Computed values

Stillinger-Weber (force field) gives Zn5Se4Te in R3m a volume of 24.0 Å3/atom.

HSE06 hybrid DFT predicts that Pd5CdAs in P4/mmm has a density of states within about 0.2 eV of the Fermi energy of 0.256 states/eV per atom.

HSEsol predicts that rhombohedral ZnAlAsS in R3m, No. 160 (+3% equibiaxial strain in (10-10)) has a calculated direct band gap of 1.716 eV.

GGA-PBEsol predicts that rhombohedral Hg4SSeTe2 in R3m, No. 160 (in the unit cell of Cd4SSeTe2) has a density of states within about 0.2 eV of the Fermi energy of 0.062 states/eV per atom.

Measurements on GaTe (C2/m) find a volume of 29.94 Å³/atom (diffraction). GGA-PBEsol gives rock-salt GaTe in Fm-3m a volume of 24.4 Å3/atom.

PET-MAD-S 1.6 (machine-learned potential) gives orthorhombic HfSiGe2O8 in Pmmm, No. 47 (remark: without LO-TO splitting) a highest optical phonon frequency at Γ of 935 cm⁻¹.

GGA-PBEsol gives WMo2 in P4/mmm a c-axis resistivity scaling figure of merit (ρ_0λ) of 6.557 10⁻¹⁶ Ω m².

MS0 gives orthorhombic Sr-Ca-Rh-Sn compound SrCaRh2Sn2 in Imma, No. 74 (remark: doubtful: it includes the strain energy of another functional's geometry) a heat of formation of -0.68 eV atom⁻¹.

DFT-LDA gives KNaAu2Se2 in Amm2 (remark: doubtful: it includes the strain energy of another functional's geometry) a heat of formation of -0.56 eV atom⁻¹.

r2SCAN meta-GGA gives trigonal MgBePH in P3m1, No. 156 (remark: without LO-TO splitting) a highest optical phonon frequency at Γ of 1531 cm⁻¹.

r2SCAN meta-GGA predicts that rhombohedral Pt-In compound Pt3In in R-3m, No. 166 has a density of states within about 0.4 eV of the Fermi energy of 0.656 states/eV per atom.

HISS predicts that tetragonal PtZnGe4N4 in P42/mcm, No. 132 (remark: without LO-TO splitting) has a highest optical phonon frequency at Γ of 1234 cm⁻¹.